anatase (TiO2) (under biaxial strain of -3% in the (110) plane, other dimensions fixed) was studied in PET-OMat-S (machine-learned potential), where its elastic strain energy equals 26.44 meV per atom and its mean in-plane stress σ∥ (positive = tensile) equals -12.79 GPa.

Within PET-OMat-S (machine-learned potential), C11b NbSi2 (remark: without LO-TO splitting) is found to have a highest-frequency Γ mode without LO–TO splitting of 326 cm-1.

CaMn3Te4 (P-3m1) was studied in GGA-PBE (remark: not the ground state), where its average volume per atom equals 25.4 Å³/atom.

cubic Ru3Rh (Pm-3m) was studied in optB86b-vdW, where its lowest ω_opt(Γ) (< 0 if imaginary) equals 126.1 cm-1.

CaMnSi (P4/nmm) was studied in GGA-PBEsol, where its average volume per atom equals 19.1 Å³/atom. In experiments on it, the volume is 20.81 Å³/atom (diffraction).

Within GGA-PBE, tetragonal NbP (I41md) is found to have a compression modulus of 189 GPa. When it is measured, the bulk modulus is 207 GPa (synchrotron XRD in a diamond anvil cell).

SnGeO2 (Pmn21) was studied in HSE, where its calculated lowest direct band-gap energy E_dir equals 2.756 eV.

orthorhombic PdNiAg2 (Pmmm) (under biaxial strain of +1.6% in the (010) plane, other dimensions fixed) was studied in r²SCAN, where its D(E) averaged from about 0.2 eV below to about 0.2 eV above EF equals 0.687 states/eV per atom, its degree of spin polarisation around EF equals -55.83 % and its largest on-site spin moment equals 0.876 μ_B.

Within MACE-MPA-0 (machine-learned potential), hexagonal HfCo6Ge4Si2 (P-6m2) ((11-20) in-plane biaxial strain of +2%) is found to have an elastic strain energy of 11.75 meV per atom and a mean in-plane stress σ∥ (positive = tensile) of 6.999 GPa.

Within GGA-PBEsol, tetragonal ZnBa2Ca2Pd3O8 (P4/mmm) is found to have a calculated electronic band gap of 0.00 eV.

monoclinic InAlO3 (Cm) ((001) in-plane biaxial strain of -1%) was studied in GGA-PBEsol, where its average volume per atom equals 11.0 Å³/atom.

half-Heusler HfNiSn (F-43m) was studied in HSE, where its calculated electronic band gap equals 0.50 eV. Measurements on it find a band gap of 0.49 eV (roughly, above 200 K, from the activation of conduction, on a single crystal).

HfZrMoN3 (P3m1) (+2.4% biaxial strain in the (0001) plane) was studied in optB88-vdW, where its D(E) averaged from about 0.4 eV below to about 0.4 eV above EF equals 0.423 states/eV per atom.

hexagonal In2Ga (P-62m) was studied in SevenNet-l3i5 (machine-learned potential), where its average volume per atom equals 25.0 Å³/atom.

Within GW (G0W0 from PBE), Ge2SSe (P21/m) (+1.5% uniaxial strain along [010]) is found to have a calculated lowest direct band-gap energy E_dir of 1.369 eV. Measurements on unstrained Ge2SSe (alloy, Pnma) find a smallest direct gap of 1.38 eV (polarised absorption and photoreflectance).

Within GGA-PBE, tetragonal Pt6GaBi (P4/mmm) is found to have a formation enthalpy of -0.23 eV atom⁻¹.